First-principles data

Q: What does r2SCAN give for Hf3Ni7 in P-1?
A: The atomic volume is 13.3 Å3/atom.

Q: What does r2SCAN give for ZrTi3 in P6_3/mmc?
A: The atomic volume is 18.9 Å3/atom.

Q: What does r2SCAN give for KBaMn4P4 in Cmmm?
A: The atomic volume is 21.0 Å3/atom.

Q: What does r2SCAN give for Ca3BN3 in P4/mmm?
A: The atomic volume is 14.6 Å3/atom.
When it is measured, the volume is 14.78 Å³/atom (diffraction).

Q: What does r2SCAN give for La2Ni in C2/m?
A: The atomic volume is 28.3 Å3/atom.

Task: estimate the r2SCAN result for Sr5FeMo4O15 in C2/m.
Answer: atomic volume 12.5 Å3/atom

Task: estimate the r2SCAN result for BaPt2S3 in P4_12_12.
Answer: atomic volume 24.0 Å3/atom
In experiments on it, the volume is 23.55 Å³/atom (diffraction).

Task: estimate the r2SCAN result for Co4GeO8 in F-43m (no spin).
Answer: atomic volume 9.7 Å3/atom

Task: estimate the r2SCAN+rVV10 result for quartz-type BPO4.
Answer: atomic volume 9.4 Å3/atom
As measured, it has a volume of 9.48 Å³/atom (diffraction).

Task: estimate the r2SCAN result for Ca3Ni2 in C2/m.
Answer: atomic volume 24.7 Å3/atom

Q: What does r2SCAN give for CeZnSn in P6_3/mmc?
A: The atomic volume is 25.5 Å3/atom.

Q: What does r2SCAN give for Zn5SeS4 in I-4m2?
A: The atomic volume is 20.2 Å3/atom.

Q: What does r2SCAN give for Zr6Co23 in Fm-3m?
A: The atomic volume is 13.1 Å3/atom.
In experiments on it, the volume is 13.17 Å³/atom (diffraction).

Task: estimate the r2SCAN+rVV10 result for AgCd2InS4 in Cm.
Answer: atomic volume 24.6 Å3/atom

Task: estimate the r2SCAN result for MnRh4Ge2 in R-3m.
Answer: atomic volume 14.5 Å3/atom

Task: estimate the r2SCAN+rVV10 result for Au2I3Br in P-1.
Answer: atomic volume 35.0 Å3/atom